crystal & space group & system & functional & remark & top optical phonon [cm-1] & lab value \\
\hline
Mg₂S₃TeZn₂ & No. 38 & - & r2SCAN & without LO-TO splitting & 386 & - \\
AgCd₂Sc & No. 225 & - & HSE03 & without LO-TO splitting & 206 & - \\
CsCuS & No. 63 & -1.2% uniaxial strain along [010] & PBEsol & without LO-TO splitting & 433 & - \\
Ag₂Hf & No. 129 & at 7.5 GPa & BLYP & without LO-TO splitting & 173 & - \\
AlNaS₂ & No. 115 & - & LDA & without LO-TO splitting & 497 & - \\
Cl₂OZn₂ & No. 164 & - & r2SCAN+D3(BJ) & without LO-TO splitting & 418 & - \\
pyrite-type GeN2 & Pa-3 & at 20 GPa & r2SCAN & without LO-TO splitting & 1052 & - \\
CuAlTe₂ (copper aluminum ditelluride) & No. 160 & +1.5% uniaxial strain along [1-100] & PBEsol & without LO-TO splitting & 360 & - \\
hexagonal diamond silicon & - & +2% biaxial strain in the (11-20) plane, other dimensions held & SCC-DFTB (tight binding) & without LO-TO splitting & 499 & unstrained Si (4-layer polytype, P63/mmc): highest zone-centre phonon 516 cm⁻¹ (powder, Raman at room temperature) \\
Br₂ClNa₃ & No. 164 & at 0.5 GPa & r2SCAN & without LO-TO splitting & 222 & - \\
HfTe & I41md & +4.5% shear strain between [110] and [001] & r2SCAN & without LO-TO splitting & 186 & - \\
Br₄S₄TiZr & No. 5 & - & r2SCAN+D3(BJ) & without LO-TO splitting & 575 & - \\
AsCdCs & No. 129 & - & PET-MAD-S 1.6 (machine-learned potential) & without LO-TO splitting & 163 & - \\
CPb₄Si₃ & No. 156 & - & PBEsol & without LO-TO splitting & 464 & - \\
AlCsTe₂ & No. 15 & - & r2SCAN & without LO-TO splitting & 359 & - \\
InAl3N3Sb & Pm & - & r2SCAN & without LO-TO splitting & 760 & - \\